DFT results

DFT (PBE) predicts that the (110) surface plane of B2 nickel monoaluminide (slab thickness = 12.1 Å) has a work function of 4.6 eV. As measured, it has a work function of 4.8 eV (single crystal, (110) face).
DFT (PBEsol) predicts that the (10-11) surface plane of intermetallic Fe2Ni3 in R-3m (slab thickness = 8.5 Å) has a work function of 4.7 eV.
rev-vdW-DF2 gives a 2D sheet of SnCuO2 (tin copper oxide) in Cm (layer count 1) a work function of 4.6 eV.
DFT (PBEsol) predicts that the (001) surface plane of HfTe2 (hafnium ditelluride) in Fd-3m (slab thickness = 11.3 Å) has a work function of 5.0 eV.
r2SCAN meta-GGA gives a (111) surface slab of Au (gold) (around 12 angstroms thick, outermost gold swapped out for platinum) a work function of 5.8 eV.
DFT (PBEsol) predicts that a 2D sheet of TaS2 (tantalum disulfide) has a work function of 6.0 eV.
DFT-LDA predicts that the (010) surface plane of intermetallic FeCoNi in Imm2 (slab thickness = 3.5 Å) has a work function of 5.1 eV.
DFT (PBE) gives the (111) surface of NiSi2 in Fm-3m (6.3 Å film) a work function of 4.5 eV. As measured, NiSi2 (Fm-3m) has a work function of 5.03 eV.
DFT-LDA predicts that the (010) surface of CrWB2 in Amm2 (7.6 Å film) (remark: doubtful) has a work function of 5.0 eV.
r2SCAN meta-GGA gives the (010) surface plane of TiIrSi2 (titanium iridium silicide) in P21/m (slab thickness = 4.0 Å) a work function of 4.9 eV.
DFT-LDA predicts that a sheet of MoPBr in P63mc (2 layers) (remark: doubtful) has a work function of 3.6 eV.
DFT (PBEsol) predicts that the (111) surface plane of Co (cobalt) in Fm-3m (slab thickness = 12.0 Å) has a work function of 5.2 eV. When Co (fcc, Fm-3m) is measured, the work function is 5 eV.
DFT-LDA predicts that the (001) surface plane of MoP4 (molybdenum tetraphosphide) in C2/c (slab thickness = 10.8 Å) has a work function of 5.1 eV.
DFT (PBEsol) predicts that the (010) surface plane of intermetallic NaCd in Pmmn (slab thickness = 13.1 Å) has a work function of 2.8 eV.
r2SCAN meta-GGA gives the (11-20) surface of FeSe in P63/mmc (3.7 Å film) (remark: doubtful) a work function of 5.0 eV. Measurements on FeSe (P4/nmm) find a work function of 5.05 eV (on the (001) face, by laser photoemission, on a cleaved crystal).
DFT (PBEsol) gives the (110) surface of ReTe2 in Pa-3 (6.9 Å film) a work function of 4.6 eV.
DFT (PBE) gives the (100) surface plane of PdSi (palladium monosilicide) in P4/nmm (slab thickness = 13.6 Å) a work function of 4.7 eV.
PBE+D3(BJ) predicts that the (0001) surface plane of intermetallic BaSn3 in P63/mmc (slab thickness = 5.4 Å) has a work function of 2.8 eV.
vdW-DF2 predicts that the (110) surface plane of B1 scandium nitride (slab thickness = 11.1 Å) has a work function of 3.2 eV.
r2SCAN meta-GGA predicts that the neutral S vacancy (V_{S}) (4-fold site) in a sheet of TiS3 (titanium trisulfide) (32 atoms/cell) has a work function of 4.9 eV.
DFT (PBE) predicts that a (010) surface slab of intermetallic CoFe (~10 Å thick ({110} of the parent cubic lattice)) has a work function of 4.8 eV.
DFT-LDA predicts that the (010) surface plane of GeSiC in C2/m (slab thickness = 5.1 Å) has a work function of 4.7 eV.
DFT-LDA gives the (110) surface plane of NaCl-type thorium monosulfide (slab thickness = 6.0 Å) a work function of 3.3 eV. In the lab, ThS (Fm-3m) shows a work function of 3.4 eV (Richardson constant 100 A/cm2K2).
r2SCAN meta-GGA predicts that the (110) surface plane of ordered Mg0.5Cd0.5Ag in Fm-3m (slab thickness = 4.7 Å) has a work function of 4.0 eV.